DFT results

Q: What does DFT-r2SCAN give for Ta3Ti3CN2 [P3m1, trigonal]?
A: The intrinsic resistivity at 300 K is 53 μΩ-cm.

Q: What does DFT-PBEsol give for Hf3ZrB2S2 [P3m1, trigonal]?
A: The intrinsic resistivity at 300 K is 27 μΩ-cm.

Q: What does DFT-r2SCAN give for YTiB4 [P6/mmm, hexagonal]?
A: The intrinsic resistivity at 300 K is 8 μΩ-cm.

Task: estimate the DFT-r2SCAN result for La3Al4Ge2 [P-62m, hexagonal] (remark: doubtful).
Answer: intrinsic resistivity at 300 K 55 μΩ-cm

Task: estimate the DFT-r2SCAN result for Pd7Cu [Fm-3m, cubic].
Answer: intrinsic resistivity at 300 K 10 μΩ-cm

Task: estimate the DFT-PBEsol result for Sc4InGaN2 [P-6m2].
Answer: intrinsic resistivity at 300 K 34 μΩ-cm

Q: What does DFT-r2SCAN give for TiP-type ZrAs (at 2.5 GPa)?
A: The intrinsic resistivity at 300 K is 34 μΩ-cm.
Experiment gives ZrAs (P63/mmc) at ambient pressure a resistivity of 393 μΩ cm (powder, 300 K, four-lead).

Task: estimate the DFT-r2SCAN result for WAl [Fd-3m, cubic].
Answer: intrinsic resistivity at 300 K 23 μΩ-cm

Q: What does DFT-PBEsol give for Ca2PdAuP2 [P-6m2, hexagonal]?
A: The intrinsic resistivity at 300 K is 16 μΩ-cm.

Task: estimate the DFT-PBEsol result for LaAg4Zn2 [I4/mmm, tetragonal] (with the lattice vectors of LaAg4Al2).
Answer: intrinsic resistivity at 300 K 22 μΩ-cm

Task: estimate the DFT-PBEsol result for NbTaW2Si2 [Fmm2, orthorhombic].
Answer: intrinsic resistivity at 300 K 48 μΩ-cm

Q: What does DFT-r2SCAN give for AgPt [P4/nmm, tetragonal] (2:2 superlattice)?
A: The intrinsic resistivity at 300 K is 10 μΩ-cm.

Task: estimate the DFT-r2SCAN result for Zr4N3 [Cmmm, orthorhombic] (with the lattice vectors of Ti4N3).
Answer: intrinsic resistivity at 300 K 17 μΩ-cm

Q: What does DFT-PBEsol give for WZrGe2 [P-6m2, hexagonal] (with the lattice vectors of WTiGe2)?
A: The intrinsic resistivity at 300 K is 17 μΩ-cm.

Q: What does DFT-PBEsol give for ScTi5 [P-62m] (on the lattice of ScHf5) (remark: doubtful)?
A: The intrinsic resistivity at 300 K is 206 μΩ-cm.

Q: What does DFT-PBEsol give for RuRhGaGe [F-43m] (on the lattice of RuCoGaGe)?
A: The intrinsic resistivity at 300 K is 10 μΩ-cm.